DFT results

Q: What does PET-OMAD-S (machine-learned potential) give for CsCl-type PdLi (Pm-3m) ((001)-plane biaxial strain: +2%, cell clamped out of plane) (remark: without LO-TO splitting)?
A: The top optical phonon is 370 cm⁻¹.

Q: What does DFT (PBE) give for InN (indium nitride) (F-43m) (+3% [110] uniaxial strain) (remark: without LO-TO splitting)?
A: The top optical phonon is 437 cm⁻¹.
When InN (F-43m) is measured, the highest zone-centre phonon is 457 cm⁻¹ (film, Raman scattering).

Task: estimate the DFT (PBEsol) result for Mg3ZnS3Se (Pmm2) (ε_biax = -3% in the (001) plane) (remark: without LO-TO splitting).
Answer: top optical phonon 363 cm⁻¹

Q: What does DFT (PBE) give for LaAlO3 (lanthanum aluminate) (P3m1) (remark: without LO-TO splitting)?
A: The top optical phonon is 728 cm⁻¹.

Task: estimate the PET-MAD-S 1.6 (machine-learned potential) result for Tl3ClBr2 (P-6m2) (ε_biax = +2.4% in the (0001) plane) (remark: without LO-TO splitting).
Answer: top optical phonon 131 cm⁻¹

Q: What does DFT (PBE) give for Rb2Bi3 (Fmmm) (remark: without LO-TO splitting)?
A: The top optical phonon is 120 cm⁻¹.

Q: What does GFN1-xTB (tight binding) give for GaAs (gallium arsenide) (P63/mmc) (remark: doubtful: it relaxed to a cell whose proportions differ from the given one's by over 8%; without LO-TO splitting)?
A: The top optical phonon is 284 cm⁻¹.
In experiments on GaAs (F-43m), the highest zone-centre phonon is 269.1 cm⁻¹ (polycrystal, 295 K, micro-Raman).

Q: What does PET-MAD-S 1.6 (machine-learned potential) give for InGa2B3N6 (P3m1) (remark: without LO-TO splitting)?
A: The top optical phonon is 1241 cm⁻¹.

Task: estimate the DFT (PBEsol) result for ordered AlP0.5As0.5 (R3m) (fixed Ga2PAs cell) (remark: without LO-TO splitting).
Answer: top optical phonon 424 cm⁻¹

Q: What does PET-MAD-S 1.6 (machine-learned potential) give for CdZn2O3 (Imm2) (ε_biax = +0.75% in the (001) plane) (remark: without LO-TO splitting)?
A: The top optical phonon is 540 cm⁻¹.

Task: estimate the SevenNet-0 (machine-learned potential) result for Fe2RuNi (R-3m) (remark: without LO-TO splitting).
Answer: top optical phonon 363 cm⁻¹

Task: estimate the DFT (PBE) result for CsAu3O2 (P-3m1) (remark: doubtful; without LO-TO splitting).
Answer: top optical phonon 528 cm⁻¹

Q: What does DFT-LDA give for α′-Ag3In (remark: without LO-TO splitting)?
A: The top optical phonon is 176 cm⁻¹.

Task: estimate the WC result for ZnPbSeTe (P3m1) (remark: without LO-TO splitting).
Answer: top optical phonon 222 cm⁻¹

Task: estimate the SevenNet-0 (machine-learned potential) result for KVOS (Pmm2) (remark: doubtful: it relaxed to a cell whose proportions differ from the given one's by over 8%; without LO-TO splitting).
Answer: top optical phonon 473 cm⁻¹

Q: What does r2SCAN+rVV10 give for HfPtS2Se2 (Pm) (remark: without LO-TO splitting)?
A: The top optical phonon is 331 cm⁻¹.

Q: What does r2SCAN+D3(BJ)-ATM give for 2H-TaS2 (P63/mmc) (remark: without LO-TO splitting)?
A: The top optical phonon is 406 cm⁻¹.
Measurements on it find a highest zone-centre phonon of 404 cm⁻¹ (2H, single crystal, 300 K, Raman spectroscopy).

Task: estimate the WC result for LiPdIn2 (Fm-3m) (remark: without LO-TO splitting).
Answer: top optical phonon 331 cm⁻¹

Q: What does DFT (PBEsol) give for NiO (nickel oxide) (P42/mmc) (remark: without LO-TO splitting)?
A: The top optical phonon is 671 cm⁻¹.
Experiment gives NiO (R-3m) a highest zone-centre phonon of 398.6 cm⁻¹ (295 K, infrared reflectivity).

Q: What does PBE+D3(BJ) give for cubic lithium bismuthide (ε_biax = -1.2% in the (001) plane) (remark: without LO-TO splitting)?
A: The top optical phonon is 351 cm⁻¹.

Q: What does PET-OMAD-S (machine-learned potential) give for BiTe (bismuth monotelluride) (Fm-3m) (ε_biax = +1.5% in the (110) plane) (remark: without LO-TO splitting)?
A: The top optical phonon is 113 cm⁻¹.
As measured, BiTe (P-3m1) has a highest zone-centre phonon of 128 cm⁻¹ (film, Raman at room temperature).

Q: What does MACE-MPA-0 (machine-learned potential) give for MgCd2S2Se (P3m1) ((11-20)-plane biaxial strain: -2.4%, cell clamped out of plane) (remark: without LO-TO splitting)?
A: The top optical phonon is 346 cm⁻¹.

Task: estimate the DFT (PBEsol) result for YInAl2O6 (P-3m1) (remark: without LO-TO splitting).
Answer: top optical phonon 800 cm⁻¹

Task: estimate the DFT-LDA result for In2SbBi (P4mm) (remark: without LO-TO splitting).
Answer: top optical phonon 139 cm⁻¹

Q: What does MACE-MPA-0 (machine-learned potential) give for CsAsO2 (cesium metaarsenite) (P63/mmc) (remark: without LO-TO splitting)?
A: The top optical phonon is 345 cm⁻¹.

Q: What does DFT (PBE) give for HfSnO4 (P-4m2) (remark: without LO-TO splitting)?
A: The top optical phonon is 658 cm⁻¹.

Q: What does DFT (PBEsol) give for Hf3ZrSe8 (P-42m) (remark: without LO-TO splitting)?
A: The top optical phonon is 235 cm⁻¹.

Task: estimate the rev-vdW-DF2 result for P2O3 (Fd-3m) (remark: without LO-TO splitting).
Answer: top optical phonon 859 cm⁻¹

Task: estimate the MACE-MPA-0 (machine-learned potential) result for Ge3As4 (P31c) (remark: without LO-TO splitting).
Answer: top optical phonon 256 cm⁻¹

Task: estimate the MACE-MPA-0 (machine-learned potential) result for HfZrTi2N4 (Pmmm) (remark: without LO-TO splitting).
Answer: top optical phonon 579 cm⁻¹

Q: What does DFT (PBE) give for Ti2NbN3 (P-3m1) (remark: without LO-TO splitting)?
A: The top optical phonon is 576 cm⁻¹.

Task: estimate the EAM (force field) result for PtNi5 (C2/m) (remark: without LO-TO splitting).
Answer: top optical phonon 304 cm⁻¹